Computed values

r2SCAN meta-GGA predicts that Cd2La4OsY2 (No. 71) has a ΔH_f of -0.21 eV/atom. r2SCAN+U gives GdO6Ra2W (No. 194) a ΔH_f of -3.00 eV/atom. r2SCAN+rVV10 gives AlAs (Pbam) a ΔH_f of -0.56 eV/atom. In experiments on AlAs (zincblende, F-43m), the formation enthalpy is -116.3 kJ/mol, or -0.6027 eV/atom (300 K). r2SCAN+U predicts that FeO (No. 12) has a ΔH_f of -1.27 eV/atom. Experiment gives FeO (Fm-3m) a formation enthalpy of -272 kJ/mol. r2SCAN+rVV10 predicts that ClCuTe (No. 6) has a ΔH_f of -0.40 eV/atom. DFT (PBE) predicts that Cs3Bi (P213) has a ΔH_f of -0.33 eV/atom. HSEsol predicts that InLuN2 (No. 26) has a ΔH_f of -0.87 eV/atom. optB86b-vdW gives S2Zr (No. 137) a ΔH_f of -1.26 eV/atom. As measured, S2Zr (P-3m1) has a formation enthalpy of -576.9 kJ/mol (at 298 K). DFT (PBE) gives GeSb2Zr4 (No. 140) a ΔH_f of -0.69 eV/atom. r2SCAN meta-GGA gives ZnReF6 (P4/m) a ΔH_f of -2.35 eV/atom. r2SCAN meta-GGA gives F6LiMo (No. 148) a ΔH_f of -2.86 eV/atom. r2SCAN meta-GGA gives CaIr4B4 (P42/n) a ΔH_f of -0.55 eV/atom.